Calculated properties

[vdW-DF-cx] BaGeLi2S4 (I-42m, No. 121): formation energy = -1.3 eV atom⁻¹
[r2SCAN+rVV10] Ba3F4Sb (Pbam, No. 55): formation energy = -3.5 eV atom⁻¹
[r2SCAN+rVV10] IPb3Te3Tl (Pm-3m, No. 221): formation energy = -0.4 eV atom⁻¹
[r²SCAN] RuB (P-6m2): formation energy = -0.3 eV atom⁻¹
[r2SCAN+rVV10] Nd2SbTe3 (Pccm, No. 49): formation energy = -1.5 eV atom⁻¹
[r²SCAN] FeCoP5S (C2/m): formation energy = -0.4 eV atom⁻¹
[r2SCAN+D4] yttrium chloride (C2/m, No. 12): formation energy = -2.7 eV atom⁻¹ [experiment: formation enthalpy -234.8 kcal/mol, or -2.545 eV/atom (298 K, solution calorimetry)]
[r2SCAN+rVV10] bismuth oxyiodate (P21/c, No. 14): formation energy = -0.9 eV atom⁻¹
[r²SCAN] Ag2Al3 (P-3m1, No. 164): formation energy = 0.1 eV atom⁻¹
[r2SCAN+D4] ClNSi (Pmmn, No. 59): formation energy = -1.0 eV atom⁻¹
[r2SCAN+rVV10] NbS6Ta (P-1, No. 2): formation energy = -0.9 eV atom⁻¹
[LDA] GaPd2Sb (Pmn21, No. 31): formation energy = -0.5 eV atom⁻¹
[r²SCAN] AgNa2O4Ta (P2/c, No. 13): formation energy = -2.1 eV atom⁻¹
[r²SCAN] lanthanum manganite (Imma, No. 74): formation energy = -3.0 eV atom⁻¹ [experiment: LaMnO3 (Pnma): formation enthalpy -1425 kJ/mol (298.15 K, experimental standard enthalpy)]
[r²SCAN] BaCl3Li (I4/mcm, No. 140): formation energy = -2.6 eV atom⁻¹
[HSE06] KLaO2 (R-3m): formation energy = -2.7 eV atom⁻¹